First-principles data

Formula & Symmetry & Case & experiment & Theory & Remark & Result \\
\hline
Nb5CN4 & P-6m2 & - & - & GGA-PBE & - & theoretical VBM–CBM gap 0.00 eV \\
Sn1 Ta2 Zn1 & Pmmm & - & - & GGA-PBE & doubtful & average Fermi velocity 4.358 10⁵ m/s \\
zinc chloride & P4_2/mnm & - & ZnCl2 (P21/c): volume = 25.33 Å³/atom (diffraction) & MACE-MPA-0 (machine-learned potential) & - & volume per atom 22.9 Å3/atom \\
K4 S4 Sn1 & P-43m & +0.75% equibiaxial strain in (001) & - & PBE0@PBE & - & theoretical Eg^dir 3.576 eV \\